Calculated properties

lead titanium tin oxide (Pb2TiSnO6) (I4mm, tetragonal), (001)-plane biaxial strain: -0.5%
functional: PBEsol
calculated band gap Eg: 2.40 eV

B2 NiAl (Pm-3m, cubic)
functional: r²SCAN
mean density of states in a window of roughly ±0.2 eV centred on EF: 0.392 states/eV per atom
mean magnitude of the group velocity on the Fermi surface: 7.491 10⁵ m/s

TaCrMoC3 (P3m1), -2% biaxial strain in the (0001) plane
functional: MACE-MPA-0 (machine-learned potential)
strain energy: 14.55 meV atom⁻¹
average in-plane stress (tensile positive): -12.01 GPa

yttrium scandium aluminum nitride (YSc2AlN4) (C2, monoclinic), (100)-plane biaxial strain: -0.75%
functional: PET-MAD-S 1.6 (machine-learned potential)
mean atomic volume: 11.4 Å³ per atom

ordered AlP0.2As0.4Sb0.4 (Cm, monoclinic)
functional: HSE06@PBE
calculated smallest valence-to-conduction band gap at the same k-point: 1.750 eV

ordered Mg0.5Zn0.5O (R-3m, rhombohedral)
functional: PBEsol+D3(BJ)
remark: doubtful: it includes the strain energy of another functional's geometry
E_form: -2.12 eV/atom

lead tin titanium oxide (PbSnTi2O6) (P4/mmm, tetragonal)
functional: MACE-MPA-0 (machine-learned potential)
bulk modulus: 181 GPa

Ni3Si (Pm-3m), +3.6% biaxial strain in the (111) plane
functional: GFN1-xTB (tight binding)
strain energy: 8.456 meV atom⁻¹
average in-plane stress (tensile positive): 2.100 GPa

Ba2OFCl (Cmme, orthorhombic)
functional: SevenNet-l3i5 (machine-learned potential)
mean atomic volume: 27.0 Å³ per atom

SnPb4CGe4 (R3m, rhombohedral)
functional: PET-OMAD-S (machine-learned potential)
remark: without LO-TO splitting
highest Γ-point phonon frequency: 439 cm⁻¹

In4Se3S (P3m1), P3m1 order with 0% unlike pairs
functional: PET-OMat-S+D3(BJ) (machine-learned potential)
G_Hill: 14.65 GPa
Young's modulus (Voigt–Reuss–Hill average): 37.40 GPa
elastic stiffness constant C11: 65.31 GPa
elastic stiffness constant C12: 23.23 GPa
elastic stiffness constant C13: 13.33 GPa
elastic stiffness constant C33: 35.26 GPa

FeB-type TiSi, (010)-plane biaxial strain: +3%
functional: LDA
calculated band gap Eg: 0.00 eV
experiment: unstrained TiSi (Pnma): band gap = 0 eV (metallic, no gap)

lead cobalt zinc sulfide (Pb2CoZnS4) (P4/mmm, tetragonal)
functional: PBEsol
mean density of states in a window of roughly ±0.2 eV centred on EF: 0.564 states/eV per atom
spin polarization near the Fermi level: -73.09 %

ordered Sn0.25Ge0.125Si0.625 (Cm, monoclinic), uniaxial [100] strain of -1%
functional: MACE-MPA-0 (machine-learned potential)
strain energy: 0.679 meV atom⁻¹
tension-positive uniaxial stress: -0.895 GPa

hafnium sulfide (HfS2) (P42/nmc, tetragonal)
functional: r²SCAN
calculated band gap Eg: 1.05 eV
experiment: HfS2 (P-3m1): band gap = 2.02 eV (300 K, transmittance and thermoreflectance)

ordered Mg0.2Hg0.8S (I-4, tetragonal), uniaxial [110] strain of -3%
functional: HSE06
calculated smallest valence-to-conduction band gap at the same k-point: 1.089 eV

WMoS4, sheet, +3% uniaxial strain in its plane, at right angles to a shortest lattice vector, other dimensions held
functional: Stillinger-Weber (force field)
wavenumber of the lowest-lying optical phonon at the Brillouin zone centre (negative if imaginary): 138.9 cm⁻¹

Pd3Ni3Zn2N2 (P4mm)
functional: PBE
mean density of states in a window of roughly ±0.2 eV centred on EF: 0.608 states/eV per atom

scandium aluminum nitride (Sc5AlN6) (C2/m, monoclinic)
functional: PBEsol
avg. NN distance at the Al site (6 neighbors): 2.146 Å

indium phosphide (InP), uniaxial [110] strain of -1%
functional: PET-OMat-S (machine-learned potential)
strain energy: 0.695 meV atom⁻¹
tension-positive uniaxial stress: -0.839 GPa

intermetallic Co3Pt2Cu2 (I4/mmm, tetragonal)
functional: PBE
mean atomic volume: 12.7 Å³ per atom

rock-salt ZnTe (Fm-3m)
functional: PBEsol
remark: without LO-TO splitting
highest Γ-point phonon frequency: 83 cm⁻¹
experiment: ZnTe (zinc blende, F-43m): highest zone-centre phonon = 177 cm⁻¹ (single crystal, 300 K, off-resonance Raman)

ruthenium cobalt nickel silicide (RuCo2NiSi8) (Cm, monoclinic), +1.5% shear deformation between [010] and [001]
functional: PBE
mean density of states in a window of roughly ±0.4 eV centred on EF: 0.365 states/eV per atom
strain energy: 0.623 meV atom⁻¹
τ_shear: 0.950 GPa

magnesium iodide (MgI2) (P63mc, hexagonal)
functional: LDA (VWN)
calculated smallest valence-to-conduction band gap at the same k-point: 3.501 eV